Simulation summary

DFT (PBE) predicts that ZnBeO₂ (P3m1) (-1% uniaxial strain along [1-100]) has a static permittivity of 10.2.
DFT (PBEsol) predicts that stishovite (SiO₂) has a static permittivity of 10.6. Experimentally, SiO2 (amorphous) has a static permittivity of 3.9 (298 K).
DFT (PBE) gives ScAlN2 (P3m1) (at 4 GPa) a static permittivity of 11.6.
DFT (PBEsol) gives Al₆P₅N (P31m) (+2.4% biaxial strain in the (0001) plane) a static permittivity of 11.8.
PBE+D3(BJ) predicts that ZrCl4 (P2/c) (-1.5% uniaxial strain along [010]) has a static permittivity of 6.2.
DFT (PBEsol) predicts that Ti₂BiNaO₆ (R3) (+0.8% uniaxial strain along [0001]) has a static permittivity of 71.3. In the lab, unstrained Bi0.5Na0.5TiO3 (alloy, perovskite, rhombohedral, R3c) shows a static permittivity of 705 (ceramic, 298 K, at 100 kHz, 95% dense, LCR meter).
DFT (PBE) gives tetragonal TiPbO₃ (P4mm) a static permittivity of 32.9. Measurements on it find a static permittivity of 200 (tetragonal perovskite, 298 K).
DFT (PBEsol) gives B₃NP₂ (Imm2) (+2% biaxial strain in the (100) plane) (remark: doubtful) a static permittivity of 9.8.
DFT (PBE) predicts that diamond (C) (+1.5% biaxial strain in the (111) plane, other dimensions held) has a static permittivity of 5.9. In experiments on unstrained C (diamond, Fd-3m), the static permittivity is 5.68.
DFT (PBEsol) gives CdNa₂Se₂ (Ibam) (remark: doubtful) a static permittivity of 19.3.
DFT-LDA predicts that CaCsH₃ (Pm-3m) (-1% biaxial strain in the (111) plane) has a static permittivity of 9.8.
r2SCAN meta-GGA predicts that GeSiO₄ (Cmmm) (+1.5% shear strain between [001] and [010]) has a static permittivity of 11.8.
RPBE predicts that β-PbF₂ has a static permittivity of 49.6. Measurements on PbF2 (Fm-3m) find a static permittivity of 29.3 (cubic).
DFT (PBEsol) gives beta-GaN a static permittivity of 10.5. In experiments on it, the static permittivity is 9.4 (zincblende, 300 K).
DFT (PBEsol) gives Zn₅S₂Se₂Te (I-4m2) (+2% uniaxial strain along [001]) (remark: doubtful) a static permittivity of 10.5.
DFT (PBEsol) predicts that BaSnTi2O6 (Pmm2) has a static permittivity of 44.3.
DFT (PBEsol) predicts that wurtzite MgTe (P6₃mc) (started as Cmc21) has a static permittivity of 7.9. In experiments on it, the static permittivity is 6.1 (β, wurtzite).
r2SCAN meta-GGA predicts that HfTiO4 (Pmc21) (+1.5% biaxial strain in the (100) plane, other dimensions held) has a static permittivity of 21.6. Experimentally, unstrained HfTiO4 (alloy, Pbcn) has a static permittivity of 33 (293 K, dielectric measurement at 1 kHz).
DFT (PBEsol) predicts that AlGaN₂ (Pmn2₁) (at 2 GPa) has a static permittivity of 9.3.
DFT (PBEsol) predicts that zinc-blende BP (F-43m) (-2.4% biaxial strain in the (110) plane) has a static permittivity of 9.5. Measurements on unstrained BP (zincblende, F-43m) find a static permittivity of 11 (300 K).
PBE+D3(BJ) predicts that trigonal Se (P3121) (+2% uniaxial strain along [11-20]) (remark: doubtful: it relaxed to a cell whose proportions differ from the given one's by over 8%) has a static permittivity of 24.2. As measured, unstrained Se (hexagonal, P3121) has a static permittivity of 8.5 (300 K).
DFT (PBEsol) predicts that PaYO₄ (I4₁/amd) (+1.5% biaxial strain in the (001) plane) has a static permittivity of 24.3.
DFT (PBE) predicts that Na3CuBr4 (P-43m) has a static permittivity of 4.8.
DFT (PBE) gives ferroelectric NaNO₂ (+2% uniaxial strain along [010]) a static permittivity of 5.7. Experimentally, unstrained NaNO2 (Imm2) has a static permittivity of 8 (298 K, at 1 kHz).
PBE+D3(BJ) predicts that rhombohedral WS₂ (-2.25% biaxial strain in the (0001) plane) has a static permittivity of 11.6.
DFT (PBE) predicts that CaCN₂ (R-3m) (+4.5% shear strain between [0001] and [1-100]) has a static permittivity of 8.4.
DFT (PBE) predicts that Al₂PAs (R3m) has a static permittivity of 11.0.
r2SCAN meta-GGA predicts that rutile TiO2 (P42/mnm) (remark: doubtful: two programs disagree under PBEsol) has a static permittivity of 483.9. Experimentally, it has a static permittivity of 114 (rutile, pigment).
DFT (PBE) gives KO3Br (R3m) (-3% biaxial strain in the (0001) plane) a static permittivity of 5.8. In the lab, unstrained KO3Br (R3m) shows a static permittivity of 7.3 (298 K, at 2 MHz).
PBE+D3 predicts that rock-salt SrSe (Fm-3m) has a static permittivity of 11.5. Experiment gives it a static permittivity of 8.5.
DFT-LDA predicts that BSb (F-43m) has a static permittivity of 11.6.
DFT (PBE) gives rutile MgF₂ (+1.5% biaxial strain in the (001) plane) a static permittivity of 5.5. Experimentally, unstrained MgF2 (P42/mnm) has a static permittivity of 5 (bulk value).